Q: What does r2SCAN+rVV10 give for HfSnS3 in Pnma?
A: The formation energy from the elements is -1.30 eV atom⁻¹.

Task: estimate the r²SCAN result for Rb2BaHgF6 in P21.
Answer: formation energy from the elements -2.88 eV atom⁻¹

Q: What does GGA-PBE give for NaBaH3 in R-3c?
A: The formation energy from the elements is -0.36 eV atom⁻¹.

Task: estimate the r2SCAN+rVV10 result for Ag3NbTe4 in P-43m.
Answer: formation energy from the elements -0.25 eV atom⁻¹

Task: estimate the r²SCAN result for Ni3OsIr2Pt2 in P4/nmm.
Answer: formation energy from the elements -0.05 eV atom⁻¹

When LaOF (R-3m) is measured, the formation enthalpy is -1211 kJ/mol (powder, 298 K, oxide melt drop solution calorimetry).
Task: estimate the r2SCAN+rVV10 result for tetragonal LaOF in P4/nmm.
Answer: formation energy from the elements -4.20 eV atom⁻¹

Task: estimate the r²SCAN result for LiSbO3 in Pnna.
Answer: formation energy from the elements -1.85 eV atom⁻¹

Q: What does GGA-PBEsol give for Y2Ru2SnC in Immm?
A: The formation energy from the elements is -0.38 eV atom⁻¹.

Task: estimate the r²SCAN result for PrThAl4 in P6/mmm.
Answer: formation energy from the elements -0.51 eV atom⁻¹

Measurements on LuC2 (I4/mmm) find a formation enthalpy of -117 kJ/mol (298 K).
Q: What does GGA-PBE give for CaC2-type LuC2 in I4/mmm?
A: The formation energy from the elements is -0.15 eV atom⁻¹.

Task: estimate the r2SCAN+U result for LiCo3O6 in C2/m.
Answer: formation energy from the elements -1.21 eV atom⁻¹

Q: What does r²SCAN give for UMg2Pt2 in I4/mmm?
A: The formation energy from the elements is -0.70 eV atom⁻¹.

Q: What does r2SCAN+rVV10 give for TiVTc2 in Fm-3m?
A: The formation energy from the elements is -0.50 eV atom⁻¹.

Q: What does GGA-PBE give for Ca3Mg in Pm-3m?
A: The formation energy from the elements is -0.01 eV atom⁻¹.

Q: What does r²SCAN give for NaLiScO2F in P3m1?
A: The formation energy from the elements is -3.11 eV atom⁻¹.

Task: estimate the r²SCAN result for VOsB4 in P63/mmc.
Answer: formation energy from the elements -0.22 eV atom⁻¹

Q: What does r²SCAN give for LiAu(IO3)4 in C2?
A: The formation energy from the elements is -0.43 eV atom⁻¹.

Q: What does r2SCAN+rVV10 give for RhAsO4 in I41md?
A: The formation energy from the elements is -1.18 eV atom⁻¹.

Q: What does r2SCAN+rVV10 give for ThSnBr6 in R-3?
A: The formation energy from the elements is -1.49 eV atom⁻¹.

Task: estimate the r2SCAN+rVV10 result for Ti2N2Se in P-3m1 (no spin).
Answer: formation energy from the elements -1.56 eV atom⁻¹

Q: What does GGA-PBE give for Cs2Pt3Pb5 in R-3m?
A: The formation energy from the elements is -0.16 eV atom⁻¹.

Task: estimate the r2SCAN+rVV10 result for CsTlF2 in P21/c.
Answer: formation energy from the elements -2.37 eV atom⁻¹

Task: estimate the GGA-PBEsol result for Na2ZrF6 in P-62m.
Answer: formation energy from the elements -3.35 eV atom⁻¹

Q: What does r²SCAN give for PrPt2H2 in P6/mmm?
A: The formation energy from the elements is -0.69 eV atom⁻¹.